Q: What does PET-OMAD-S (machine-learned potential) give for tetragonal ordered ZnSn₀.₅Si₀.₅As₂ (No. 121) ((001) in-plane biaxial strain of -0.8%)?
A: The cell volume per atom is 22.9 Å³ per atom.

Q: What does rev-vdW-DF2 give for orthorhombic Co2 W1 (No. 71)?
A: The formation energy is 0.02 eV per atom.

Q: What does r2SCAN meta-GGA give for tetragonal ordered Cd₀.₈Mg₀.₂S₀.₈Te₀.₂ (No. 119) (remark: without LO-TO splitting)?
A: The highest optical phonon frequency at Γ is 338 1/cm.

Task: estimate the DFT-LDA result for tetragonal La1 Ru2 Sn2 Y1 (No. 99) (same cell size and shape as CaLaRu₂Sn₂).
Answer: computed band-gap energy 0.00 eV

Task: estimate the HISS result for TaPt (Pmma).
Answer: mean Fermi velocity ⟨vF⟩ 4.586 10⁵ m/s

Q: What does PET-OMat-S (machine-learned potential) give for tetragonal Co1 Ru1 Ta4 (No. 97)?
A: The G_VRH is 48.91 GPa, the Young's modulus (Voigt–Reuss–Hill average) is 136.2 GPa, the stiffness matrix element C11 is 285.4 GPa, the stiffness matrix element C12 is 199.5 GPa, the stiffness matrix element C13 is 155.9 GPa and the stiffness matrix element C33 is 301.6 GPa.

Task: estimate the r²SCAN+rVV10 result for tetragonal ordered CsK₀.₅Rb₀.₅Te (No. 115).
Answer: cell volume per atom 53.4 Å³ per atom

Task: estimate the DFT (PBEsol) result for hexagonal Al1 Ru1 Ti1 (No. 189).
Answer: density ρ 6.584 g/cc, average nearest-neighbor distance 2.582 angstrom, unit-cell parameter a 7.122 angstrom, lattice constant c 3.030 angstrom and average distance from the Ru site to its 11 nearest neighbors 2.701 angstrom

Q: What does PET-OMat-S (machine-learned potential) give for cubic Al1 Nb1 Ru2 (No. 225) ((001) in-plane biaxial strain of +0.5%)?
A: The cell volume per atom is 15.0 Å³ per atom.
Experimentally, unstrained Al1 Nb1 Ru2 (Fm-3m) has a volume of 14.43 Å³/atom (diffraction).

Q: What does r2SCAN meta-GGA give for monoclinic ordered Pt₂Pd₂Mg₀.₅Cd₀.₅ (No. 12)?
A: The density ρ is 14.38 g/cc, the average nearest-neighbor distance is 2.753 angstrom, the unit-cell parameter a is 4.879 angstrom, the unit cell dimension b is 13.86 angstrom, the lattice constant c is 4.879 angstrom and the angle between the a and c axes of the conventional cell is 109.9 °.

Q: What does PET-MAD-S 1.6 (machine-learned potential) give for monoclinic C3 S1 Se2 Y6 (No. 12) ((001) in-plane biaxial strain of +1%)?
A: The cell volume per atom is 20.1 Å³ per atom.

Q: What does SevenNet-0 (machine-learned potential) give for rhombohedral B1 Ga4 Sb5 (No. 160)?
A: The B0 is 45 GPa.

Task: estimate the SevenNet-l3i5 (machine-learned potential) result for PtPd6Au (Fm-3m).
Answer: B0 176 GPa

Q: What does r2SCAN meta-GGA give for TaNbCo2Si2 (P-4m2) (-0.75% biaxial strain in the (001) plane)?
A: The computed lowest direct bandgap is 1.551 eV.

Task: estimate the DFT (PBEsol) result for Cs2N3I (P4/mbm).
Answer: formation energy -0.73 eV per atom

Task: estimate the HLE17 result for CaZn3O4 (P-43m).
Answer: CBM effective mass 0.35 m_0

Q: What does HSE12 give for monoclinic C1 Ga3 Ge1 N3 (No. 6) (at a pressure of 4.5 GPa)?
A: The computed band-gap energy is 3.82 eV.

Task: estimate the DFT (PBEsol) result for orthorhombic Na2 O4 Pd3 (No. 71).
Answer: cell volume per atom 12.1 Å³ per atom

Q: What does r²SCAN+D3(BJ) give for Ge3S3SeTe2 (P31m)?
A: The density ρ is 5.152 g/cc, the average nearest-neighbor distance is 2.520 angstrom, the unit-cell parameter a is 6.165 angstrom, the lattice constant c is 6.346 angstrom and the average distance from the Ge site to its 6 nearest neighbors is 2.576 angstrom.

Task: estimate the DFT-LDA result for CB4Cl6O (R3m).
Answer: lowest zone-center optical phonon frequency (negative if imaginary) 35.35 1/cm

Task: estimate the PBEsol+U result for tetragonal ordered Mg₀.₅Cd₀.₂₅Zn₀.₂₅Te (No. 111).
Answer: B0 40 GPa

Q: What does PET-MAD-S 1.6 (machine-learned potential) give for hexagonal Si1 Sn5 (No. 189)?
A: The cell volume per atom is 25.3 Å³ per atom.

Task: estimate the PET-OMat-S (machine-learned potential) result for orthorhombic B4 Co2 Ta1 (No. 71).
Answer: cell volume per atom 8.5 Å³ per atom

Q: What does optPBE-vdW give for trigonal Hf2 S10 Sn3 (No. 164)?
A: The formation energy is -1.01 eV per atom.

Task: estimate the r2SCAN meta-GGA result for monoclinic Pd1 Pt1 Si4 Zr4 (No. 12).
Answer: average distance from Pt to its 4 nearest neighbors 2.436 angstrom and average distance from Pd to its 4 nearest neighbors 2.428 angstrom

Task: estimate the r2SCAN meta-GGA result for trigonal Cu1 F6 Li1 Sr1 (No. 149) (+1.5% [1-100] uniaxial strain).
Answer: net spin moment 0.22 μB/atom

Task: estimate the DFT (PBEsol) result for tetragonal As1 Li2 O4 Tl1 (No. 121).
Answer: cell volume per atom 13.2 Å³ per atom

Q: What does HSE06 hybrid DFT give for monoclinic Pt2 S7 Sn1 Te1 Ti1 (No. 8)?
A: The computed band-gap energy is 0.90 eV.

Task: estimate the vdW-DF3-opt2 result for hexagonal close-packed Ti (-0.8% [1-100] uniaxial strain).
Answer: cell volume per atom 16.8 Å³ per atom
When unstrained Ti (P63/mmc) is measured, the volume is 17.64 Å³/atom (diffraction).

Q: What does DFT (PBEsol) give for Mg4ZnS2Se3 (Imm2) (-0.75% biaxial strain in the (001) plane)?
A: The computed band-gap energy is 2.43 eV.

Task: estimate the DFT (PBEsol) result for wolframite-type ScNbO₄ ((001) in-plane biaxial strain of +3%).
Answer: cell volume per atom 11.9 Å³ per atom

Q: What does SevenNet-l3i5 (machine-learned potential) give for rhombohedral Al4 Ge2 La1 Pd1 (No. 166) (remark: without LO-TO splitting)?
A: The highest optical phonon frequency at Γ is 285 1/cm.